{"compound": "SiC7", "space_group": "P-6m2", "method": "GFN1-xTB (tight binding)", "V/N [Å3/atom]": 10.2}
{"compound": "lithium orthoantimonate", "space_group": "P-43m, No. 215", "method": "DFT (PBE)", "electron effective mass m* [m_e]": 0.80}
{"compound": "Sc4InN5", "space_group": "R-3m", "method": "optB86b-vdW", "electron effective mass m* [m_e]": 0.38}
{"compound": "Al3GaSe6", "space_group": "R3", "method": "DFT (PBE)", "harmonic mean of the directional hole effective masses [m_e]": 0.499, "G_Hill [GPa]": 32.37, "Young's modulus E in the Hill approximation [GPa]": 84.35, "c11 [GPa]": 123.9, "c12 [GPa]": 54.63}
{"compound": "Ni4YLuSi4", "space_group": "C2/m, No. 12", "system": "+0.75% biaxial strain in the (001) plane", "method": "SevenNet-l3i5 (machine-learned potential)", "energy relative to the unstrained structure [meV atom⁻¹]": 1.237, "average in-plane normal stress (+ tensile, − compressive) [GPa]": 1.775}
{"compound": "Ru3TiO8", "space_group": "Immm, No. 71", "system": "+1.6% biaxial strain in the (001) plane, other dimensions held", "method": "DFT (r2SCAN)", "mean nearest-neighbour (NN) spacing [Å]": 1.961, "smallest first-neighbour distance of oxygen [Å]": 1.940, "first-shell O bond distance (max.) [Å]": 2.045}
{"compound": "gold", "measured": "volume 16.96 Å³/atom (diffraction)", "method": "rSCAN", "V/N [Å3/atom]": 17.7}
{"compound": "Mn2InCuO6", "space_group": "C2/c, No. 15", "method": "PBE+U", "cell length a [Å]": 9.999, "b-axis length [Å]": 8.807, "c [Å]": 5.528, "interaxial angle β in the conventional cell [°]": 91.50}
{"compound": "InCuCo", "space_group": "P3m1, No. 156", "system": "+1% biaxial strain in the (0001) plane", "method": "MACE-MPA-0 (machine-learned potential)", "V/N [Å3/atom]": 14.6}
{"compound": "galena (lead monosulfide)", "measured": "density 7.5 g/cm³ (cubic), a = 5.92 Å (NaCl type, 298 K)", "method": "DFT (PBE)", "mass density [g cm⁻³]": 7.347, "mean nearest-neighbour (NN) spacing [Å]": 3.001, "cell length a [Å]": 6.003, "⟨d⟩ from the Pb site to its 6 NNs [Å]": 3.001}
{"compound": "TaTiZrN3", "space_group": "P-3m1, No. 164", "system": "P-3m1 order with 0% unlike pairs", "method": "DFT (PBE)", "remark": "doubtful: it includes the strain energy of another functional's geometry", "total energy with respect to the P3m1-ordered phase [meV atom⁻¹]": 17.44}
{"compound": "Mo3VC2", "space_group": "Pc, No. 7", "system": "+2% biaxial strain in the (001) plane", "method": "DFT (PBEsol)", "first-shell Mo bond distance (max.) [Å]": 2.141, "out-of-plane strain normal to (001) [%]": -1.564}
{"compound": "SnZnAl2O6", "space_group": "P-6m2, No. 187", "method": "MACE-MPA-0 (machine-learned potential)", "remark": "without LO-TO splitting", "highest optical phonon frequency at Γ [cm⁻¹]": 804}
{"compound": "AgCoP4", "space_group": "P21/c, No. 14", "method": "DFT (PBE)", "⟨d⟩ from the P site to its 4 NNs [Å]": 2.339}
{"compound": "Ni4AuCuSn2", "space_group": "R-3m", "system": "+1.5% biaxial strain in the (0001) plane", "method": "DFT (PBE)", "V/N [Å3/atom]": 14.7}
{"compound": "SnMgGe2N4", "space_group": "Cm", "method": "DFT (PBEsol)", "remark": "doubtful: the k-points may have missed a band edge, or a crossing of bands", "electron effective mass m* [m_e]": 0.57}
{"compound": "rutile tin(IV) oxide", "space_group": "P42/mnm, No. 136", "system": "-2% uniaxial strain along [001]", "method": "PET-OMat-S (machine-learned potential)", "frequency of the lowest Γ-point optical mode (negative values denote imaginary frequencies) [cm⁻¹]": -74.35}
{"compound": "Ga2ScN3", "space_group": "P3m1, No. 156", "method": "PET-OMat-S (machine-learned potential)", "bulk elastic modulus [GPa]": 149}
{"compound": "Ni2IrFe", "space_group": "Fm-3m, No. 225", "method": "DFT (LDA)", "remark": "doubtful: a missing or small moment may come from starting with too little spin, or none", "ΔHf [eV atom⁻¹]": 0.20}
{"compound": "CsCl-type common salt", "measured": "NaCl (Fm-3m): band gap 9.0 eV", "method": "HSE06@PBE", "theoretical band-gap energy [eV]": 5.22}
{"compound": "Al2Cu3Rh3", "space_group": "R-3m, No. 166", "system": "at 8 GPa", "method": "PET-MAD-S 1.6 (machine-learned potential)", "V/N [Å3/atom]": 12.6}
{"compound": "Zr3GeO8", "space_group": "Pmm2, No. 25", "method": "DFT (PBEsol)", "ΔHf [eV atom⁻¹]": -3.00}
{"compound": "ordered Ge1.5Si1.5N4", "space_group": "R3, No. 146", "method": "vdW-DF2", "theoretical minimum direct energy gap [eV]": 3.170}
{"compound": "Ti3PbSr2O9", "space_group": "P4/mmm, No. 123", "system": "+0.5% biaxial strain in the (001) plane", "method": "DFT (PBE)", "remark": "doubtful", "harmonic mean of the directional hole effective masses [m_e]": 1.518}
{"compound": "GeSn2N4", "space_group": "P21/m, No. 11", "system": "+3.6% shear strain between [100] and [010]", "method": "r²SCAN+D3(BJ)", "remark": "doubtful", "harmonic mean of the directional hole effective masses [m_e]": 6.562}
{"compound": "ZnCd5Te6", "space_group": "P3m1, No. 156", "system": "+2.25% biaxial strain in the (11-20) plane, other dimensions held", "method": "DFT (PBEsol)", "theoretical minimum direct energy gap [eV]": 0.495}
{"compound": "ordered Zr0.5Ti0.5O2", "space_group": "Cmmm, No. 65", "method": "rigid-ion Morse (force field)", "V/N [Å3/atom]": 11.6}
{"compound": "PtCrK4F12", "space_group": "R-3m, No. 166", "system": "+1.5% biaxial strain in the (0001) plane", "method": "DFT (PBEsol)", "remark": "doubtful", "DOS within ~0.4 eV of EF [states/eV per atom]": 0.220, "spin polarisation near the Fermi level [%]": 96.65}
{"compound": "BaGa2SnO6", "space_group": "R32", "method": "PET-OMat-S (machine-learned potential)", "V/N [Å3/atom]": 12.5}
{"compound": "alpha-stannous selenide", "measured": "band gap 0.9 eV (orthorhombic GeS type)", "method": "DFT (r2SCAN)", "remark": "doubtful: the k-points may have missed a band edge, or a crossing of bands", "theoretical band-gap energy [eV]": 0.85}
{"compound": "hcp Ag", "space_group": "P63/mmc", "method": "PET-OMat-S (machine-learned potential)", "frequency of the lowest Γ-point optical mode (negative values denote imaginary frequencies) [cm⁻¹]": 65.85}
{"compound": "NaLi2H3", "space_group": "P-3m1", "system": "-1% uniaxial strain along [11-20]", "method": "PBE+D4", "average electronic part of the relative permittivity": 3.717}